First-principles data

When Al<sub>13</sub>TiO<sub>7</sub>N<sub>9</sub> (Pm) is calculated with DFT (r2SCAN), the bulk modulus is 170 GPa.
When Pd<sub>2</sub>CuAl (I4/mmm) is calculated with DFT (r2SCAN), the magnetic moment is 0.00 μB per atom.
We ran DFT (r2SCAN) on Zr2TiO3 (P-62m) and found that its density is 6.33 g/cm³, its energy above competing phases is 49 meV/atom, its cohesive energy is 6.92 eV/atom and its states at Fermi level is 0.04 per eV per atom.
When triclinic Ca₅CdWO₆F₆ (#1) is calculated with DFT (r2SCAN), the bulk modulus is 103 GPa.
We ran DFT-PBEsol on Sc<sub>17</sub>Zr<sub>18</sub>Mo (P312) and found that its magnetic moment is 0.00 μB per atom.
We ran r²SCAN+rVV10 on InSb and found that its shear modulus is 22 GPa and its Young's modulus is 58 GPa. As measured, it has a shear modulus of 22.1 GPa (isotropic average of measured elastic constants) and a Young's modulus of 61.9 GPa (zincblende, isotropic polycrystal average).
We ran DFT (r2SCAN) on NaAg<sub>3</sub>O<sub>4</sub> (P2<sub>1</sub>/c) (remark: the crystal is unstable) and found that its energy to give off O2 is 0.26 eV per molecule.
When NaAlS<sub>2</sub> (I-42d) is calculated with DFT (r2SCAN), the volume is 22.5 Å³ per atom.
We ran DFT (r2SCAN) on the (001) HfTiSiN<sub>4</sub> surface (P4<sub>1</sub>22) and found that its surface energy is 1.56 J/m².
When SrZrSb (I4/mmm) is calculated with r²SCAN+rVV10, the density is 5.69 g/cm³, the energy above competing phases is 130 meV/atom, the cohesive energy is 4.41 eV/atom and the states at Fermi level is 0.76 per eV per atom.
We ran HSE06+D3 on InNHF (Pmn21) and found that its volume is 11.1 Å³ per atom.
We ran r²SCAN, against HSE06's band edges on P on the S site in Rb<sub>3</sub>Nd<sub>3</sub>SeS<sub>5</sub> (P6<sub>3</sub>) (remark: 4f levels left out) and found that its defect's donor level, below the conduction-band bottom is 2.44 eV, its dopant acceptor level above the valence-band top is 1.32 eV and its defect's deepest level, from the nearer band edge is 1.32 eV.
When the (100) AcNi<sub>2</sub>Sb<sub>2</sub> surface (P4/nmm) (treated as non-magnetic) is calculated with DFT (r2SCAN), the work function is 3.84 eV.
When Ca<sub>2</sub>Sb (I4/mmm) is calculated with r²SCAN+rVV10, the shear modulus is 30 GPa and the Young's modulus is 72 GPa.
We ran hybrid DFT (HSE06) on BaSrCuH<sub>4</sub>F (Ama2) and found that its calculated band gap is 3.19 eV.
We ran DFT (r2SCAN) on Ta<sub>21</sub>Se<sub>4</sub>S<sub>3</sub> (Cm) and found that its density is 13.28 g/cm³, its energy above competing phases is 53 meV/atom, its cohesive energy is 7.06 eV/atom and its states at Fermi level is 0.57 per eV per atom.
We ran r²SCAN+U on NiO(OH)<sub>2</sub> (P2<sub>1</sub>2<sub>1</sub>2<sub>1</sub>) and found that its shear modulus is 27 GPa and its Young's modulus is 70 GPa.
We ran DFT (r2SCAN) on the (100) WC surface (Pm-3m) and found that its surface energy is 0.75 J/m². Experiment gives WC (P-6m2) a mean surface energy of 2.8 J/m².
When Au<sub>4</sub>Sb<sub>4</sub>P<sub>8</sub>IF<sub>47</sub> (P1) is calculated with HSE06+D3, the formation energy is -2.26 eV per atom.
We ran hybrid DFT (HSE06) on AuAlF<sub>8</sub> (Pccn) and found that its calculated band gap is 3.70 eV.
When Pd<sub>36</sub>B<sub>7</sub> (C2) is calculated with DFT (r2SCAN), the bulk modulus is 173 GPa.
We ran DFT (r2SCAN) on HfTa<sub>3</sub>SiB<sub>3</sub>O<sub>16</sub> (P-4m2) and found that its volume is 9.3 Å³ per atom.
When ZnScAlO4 (P2/m) is calculated with HSE06 with spin-orbit coupling where it matters, over all directions, the electron effective mass is 0.43 electron masses.
When the (110) MnMoN<sub>2</sub> surface (Pbcm) is calculated with DFT (r2SCAN), the surface energy is 2.33 J/m².
When the (001) ZrCo<sub>2</sub>Si<sub>2</sub> surface (I4/mmm) (treated as non-magnetic) is calculated with DFT (r2SCAN), the work function is 3.45 eV.
When PaB<sub>2</sub>C (Cmmm) is calculated with DFT (r2SCAN), the shear modulus is 145 GPa and the Young's modulus is 355 GPa.
When BaCo<sub>2</sub>Si<sub>2</sub> (I4/mmm) is calculated with DFT (r2SCAN), the shear modulus is 53 GPa and the Young's modulus is 130 GPa.
We ran DFT (r2SCAN) on CsCuHfS<sub>3</sub> (P2<sub>1</sub>/m) and found that its formation energy is -1.48 eV per atom.
We ran r²SCAN+rVV10 on Ti<sub>4</sub>Sb<sub>2</sub>Se<sub>3</sub>S<sub>8</sub> (P3) and found that its volume is 24.2 Å³ per atom.
We ran SCAN on InAl<sub>3</sub>O<sub>6</sub> (R3) and found that its density is 5.17 g/cm³.
We ran hybrid DFT (HSE06) on Ge<sub>3</sub>Sb<sub>2</sub>O<sub>9</sub> (P6<sub>3</sub>/m) and found that its calculated least direct gap is 4.85 eV and its calculated band gap with spin-orbit coupling is 4.52 eV.
We ran the study of adsorption in HSE06+D4 (starting from r²SCAN's structures) on the (0001) MnAs<sub>2</sub>O<sub>6</sub> surface (P-31m) (slab: large) and found that its adsorption energy of H by HSE06+D4 is 0.64 eV.